{"formula": "Ti2TaCo3", "sg": "P4/mmm", "xc": "GGA-PBEsol", "calculated energy band gap [eV]": 0.0}
{"formula": "Ni2GaAs", "sg": "Pmc21", "case": "+2% biaxial strain in the (001) plane, other dimensions held", "xc": "MACE-MPA-0 (machine-learned potential)", "strain energy [meV atom⁻¹]": 6.858, "average in-plane stress (tensile positive) [GPa]": 3.738}
{"formula": "SmMn₂Si₂", "sg": "I4/mmm, no. 139", "case": "-3% isotropic strain within the (001) plane", "xc": "GGA-PBEsol", "net magnetic moment μ [μ_B/atom]": 1.8}
{"formula": "AlTaO4", "sg": "I-4m2", "xc": "r²SCAN", "remark": "doubtful: it includes the strain energy of another functional's geometry", "formation energy from the elements [eV/atom]": -3.2}
{"formula": "CsCl-type RuHf", "xc": "GGA-PBEsol", "remark": "without LO-TO splitting", "highest-frequency Γ mode without LO–TO splitting [cm^-1]": 172}
{"formula": "ZrWSi2", "sg": "Pmmm", "case": "at 3 GPa", "xc": "LDA", "V/N [Å^3/atom]": 15}
{"formula": "L12 ScPd₃", "xc": "GGA-PBE", "ρ [g/cm^3]": 9.389, "average nearest-neighbor distance [angstrom]": 2.835, "cell length a [angstrom]": 4.009, "average distance from the Sc site to its 12 nearest neighbors [angstrom]": 2.835, "observed": "a = 3.969 Å (diffraction)"}
{"formula": "MgAu₂", "sg": "Fd3̄m, no. 227", "xc": "GGA-PBEsol", "remark": "without LO-TO splitting", "highest-frequency Γ mode without LO–TO splitting [cm^-1]": 239}
{"formula": "spinel cobalt orthosilicate", "case": "+2.4% isotropic strain within the (110) plane", "xc": "r²SCAN", "calculated energy band gap [eV]": 0.0}
{"formula": "α-titanium", "xc": "PET-OMAD-S (machine-learned potential)", "bulk modulus K [GPa]": 109, "observed": "bulk modulus = 105.1 GPa (α (hcp))"}
{"formula": "rocksalt scandium monosulfide", "xc": "WC", "density of states within about 0.2 eV of the Fermi energy [states/eV per atom]": 0.544, "average Fermi velocity [10⁵ m/s]": 7.153}
{"formula": "IrCuAl", "sg": "C2/m, no. 12", "case": "at 4 GPa", "xc": "r²SCAN", "cell length a [angstrom]": 8.649, "lattice parameter b [angstrom]": 4.189, "unit cell dimension c [angstrom]": 4.991, "ρ [g/cm^3]": 12.09, "average nearest-neighbor distance [angstrom]": 2.489, "shortest Ir nearest-neighbour distance [angstrom]": 2.492}